Calculated properties

Within LDA, the (111) surface of delta-TiH2 in Fm-3m (7.7 Å film) (remark: doubtful: it includes the strain energy of another functional's geometry) is found to have a surface energy of 1.85 J/m².
The (001) facet of monoclinic MgTiO$_3$ in C2/m, No. 12 (17.8 Å thick layer) was studied in rigid-ion Morse (force field), where its surface energy equals 1.02 J/m².
F at the O position (next to 2 Re) in tetragonal ReMoO$_6$ in P4mm, No. 99 (16.7% F substitution) was studied in PBEsol, where its lattice constant a equals 5.336 Å, its lattice constant c equals 3.877 Å, its mean distance from the doped site to its 2 nearest neighbours equals 1.939 Å and its change in volume per atom equals 2.243 %.
A nanosheet of α-SnSe (2-layer slab) was studied in PBE, where its computed band gap equals 0.80 eV. In experiments on SnSe (alpha phase, Pnma), the band gap is 1.4 eV (few layers, film, 6 layers, 4.2 K, scanning tunneling spectroscopy).
Within r²SCAN, the (101) surface of ZnGa2S4 in I-42m (9.3 Å film) is found to have a mean distance to the nearest neighbour of 2.221 Å and a distance between the film's outermost nuclei of 8.475 Å.
In2Ga2SSe3 in P3m1 was studied in PBE+D3(BJ), where its lattice constant a equals 3.852 Å and its lattice constant c equals 16.26 Å.
A nanosheet of rhombohedral Cr$_2$F$_3$Cl$_3$ in R3, No. 146 (2-layer slab) was studied in LDA+U, where its cleavage energy equals 0.26 J/m².
Within PBEsol, Sn2Si3Ge5 in C2 is found to have a formation energy of 0.04 eV per atom.
Within PBE, the (100) surface of LaCu2Ge2 in I4/mmm (4.2 Å film) is found to have a work function of 3.74 eV.
A sheet of MoSeTe in P3m1 (2 layers) was studied in PBE+D3(BJ) (remark: doubtful), where its ionization potential equals 5.45 eV.
hexagonal ordered GaSe$_{0.5}$S$_{0.5}$ in P$\bar{6}$m2, No. 187 was studied in PBE+D3(BJ), where its computed widest gap near the Fermi level equals 1.036 eV and its computed gap between filled and empty levels equals 1.036 eV.
Within PBEsol, a slab model of the (110) surface of BN (thickness t ≈ 8 Å) is found to have a computed smallest direct gap of 2.982 eV.
Within PBEsol, the (110) surface of half-Heusler HfPtGe in F-43m (4.3 Å film) is found to have an ionization potential of 4.18 eV.
Within PBEsol, rhombohedral ordered In$_{0.5}$Ga$_{1.5}$O$_3$ in R3, No. 146 is found to have a density of 6.686 g/cm³, a mean distance to the nearest neighbour of 1.956 Å, a lattice constant a of 5.136 Å, a lattice constant c of 13.70 Å, a mean distance from Ga to its 6 nearest neighbours of 2.017 Å and a mean distance from In to its 6 nearest neighbours of 2.178 Å.
The (010) facet of orthorhombic ordered WGe$_{0.5}$Si$_{1.5}$ in Amm2, No. 38 (9.2 Å thick layer) was studied in PBEsol (remark: doubtful), where its density of states within about 0.2 eV of the Fermi level equals 0.507 states/eV per atom.
Within LDA, the (11$\bar{2}$0) facet of rhombohedral PtNiTe$_2$ in R3m, No. 160 (7.8 Å thick layer) is found to have a computed band gap of 0.00 eV.
The (11$\bar{2}$0) facet of NiAs-type NiBi in P6$_3$/mmc, No. 194 (8.2 Å thick layer) was studied in PBE, where its work function equals 4.07 eV.
cubic perovskite BaZrO$_3$ was studied in PBEsol, where its shear modulus (Hill average) equals 100.3 GPa, its Young's modulus (Hill average) equals 249.1 GPa, its elastic constant C11 equals 319.8 GPa, its elastic constant C12 equals 81.43 GPa, its elastic constant C44 equals 89.35 GPa and its Poisson's ratio (Hill average) equals 0.242. Measurements on BaZrO3 (Pm-3m) find a shear modulus of 103 GPa (cubic perovskite), a Young's modulus of 243 GPa and a Poisson's ratio of 0.31.
Within LDA, a neutral vacant Se site (site 1 of 4) in monoclinic ordered Sn$_{0.75}$Ge$_{0.25}$Se$_2$ in C2/m, No. 12 (24-atom supercell, elemental reference states) (remark: doubtful: it includes the strain energy of another functional's geometry) is found to have a formation energy of 1.38 eV.
Within PBEsol, the (100) facet of monoclinic Sn$_2$ZnO$_3$ in C2/m, No. 12 (8.9 Å thick layer) is found to have an electron affinity of 3.06 eV.
Within PBEsol, monoclinic ordered Ge$_{0.75}$Sn$_{0.125}$Si$_{0.125}$ in Pm, No. 6 is found to have a volume of 23.8 Å³ per atom.
Within HSE06@PBE, the (010) facet of monoclinic BiSb$_3$Se$_2$Te$_4$ in Cm, No. 8 (4.2 Å thick layer) is found to have an ionization potential of 5.20 eV.
Within PBEsol, a neutral vacant Zr site (site 2 of 4) in monoclinic Zr$_6$CN$_5$ in P2/m, No. 10 (24-atom simulation cell) is found to have a mean outward shift of the defect site's first shell of neighbours of 0.104 Å and a largest shift of a host atom of 0.114 Å.
Neutral S on the Hg site in rhombohedral ordered Hg$_{0.5}$Zn$_{0.5}$S in R3m, No. 160 (28-atom simulation cell) was studied in RPBE, where its net spin moment of the cell equals 2 μB and its largest spin moment on one atom equals 0.920 μB.
normal spinel Zn2SnO4 in Fd-3m was studied in PBE, where its computed widest gap near the Fermi level equals 0.906 eV and its computed gap between filled and empty levels equals 0.432 eV.
Within PBEsol, cubic LaAc$_3$ in Pm$\bar{3}$m, No. 221 is found to have a volume of 40.1 Å³ per atom.
rhombohedral ordered Cd$_{0.5}$Hg$_{0.5}$Se$_{0.5}$Te$_{0.5}$ in R3m, No. 160 was studied in HSE03, where its computed gap between filled and empty levels equals 0.096 eV.
Within PBE, a neutral vacant Al site (4-fold site) in trigonal Al$_2$NP in P3m1, No. 156 (36-atom simulation cell) (remark: doubtful: the moment doesn't fit the electron count, so bands are partly filled on this k-mesh) is found to have a net spin moment of the cell of 0.842 μB and a largest spin moment on one atom of 0.096 μB.
Within PBE+D3, hexagonal diamond (C) is found to have a computed band gap of 3.33 eV. As measured, C (diamond, Fd-3m) has a band gap of 5.47 eV (300 K).
Sb substituting for Si in SiGe in C2/c (1 in 16) was studied in PBEsol, where its computed widest gap near the Fermi level equals 0.382 eV and its computed gap between filled and empty levels equals 0.000 eV. Experiment gives Si0.5Ge0.5 (alloy, amorphous) an optical gap of 1.45 eV (film, hydrogenated a-Si,Ge:H, about 50 at.% Ge, glow discharge, Tauc plot).
Within PBEsol, the (10$\bar{1}$1) facet of rhombohedral Au$_2$In$_3$Sn in R$\bar{3}$m, No. 166 (12.0 Å thick layer) is found to have a surface energy of 0.72 J/m².
Within PW91, the (110) surface of Mn2GaAl in Pmmm (13.0 Å film) is found to have a work function of 4.40 eV.